Computed values

Q: What does PBE+rVV10L give for In4Te2SeS (P3m1) (remark: doubtful: the gap is so narrow that the bands may be crossed or inverted)?
A: The calculated band gap is 0.10 eV.

Task: estimate the PBE+D3(BJ) result for In4PAs2Sb (Amm2).
Answer: calculated band gap 0.00 eV

Task: estimate the DFT (LDA) result for SnHfO3 (R-3) (-1.5% biaxial strain in the (0001) plane).
Answer: calculated band gap 1.85 eV

Task: estimate the r²SCAN+SOC result for Au2In3Sn (R3m).
Answer: calculated band gap 0.00 eV

Q: What does PBE+D3(BJ) give for 8H-SiC?
A: The calculated band gap is 1.78 eV.
In experiments on SiC (P63mc), the band gap is 2.86 eV (8H, indirect, exciton gap).

Task: estimate the DFT-PBEsol result for Ca2TiVO6 (P4/mmm) (at a pressure of 4.5 GPa).
Answer: calculated band gap 0.00 eV

Q: What does DFT-PBE give for GeSc2Se2Te2 (I-4m2) (-0.8% biaxial strain in the (001) plane) (remark: doubtful: the gap is so narrow that the bands may be crossed or inverted)?
A: The calculated band gap is 0.07 eV.

Q: What does DFT-PBEsol give for FeNi2O4 (Fd-3m) (+1.5% biaxial strain in the (001) plane) (remark: doubtful)?
A: The calculated band gap is 0.00 eV.

Task: estimate the DFT (LDA) result for ordered W0.75Mo0.25S2 (P-6m2) (-1.5% (0001) biaxial strain).
Answer: calculated band gap 0.72 eV
When W0.75Mo0.25S2 (alloy, P63/mmc) is measured, the optical gap is 1.9 eV (1 layer, reflectance contrast at room temperature).

Q: What does SCAN give for Sn2Pb2CGe3 (R3m)?
A: The calculated band gap is 0.00 eV.

Q: What does r²SCAN0 give for PbS (I4/mmm)?
A: The calculated band gap is 1.77 eV.
In the lab, PbS (Fm-3m) shows a band gap of 0.46 eV (powder, diffuse reflectance).

Q: What does DFT-PBEsol give for ordered Ta0.2Nb0.8N (Amm2)?
A: The calculated band gap is 0.00 eV.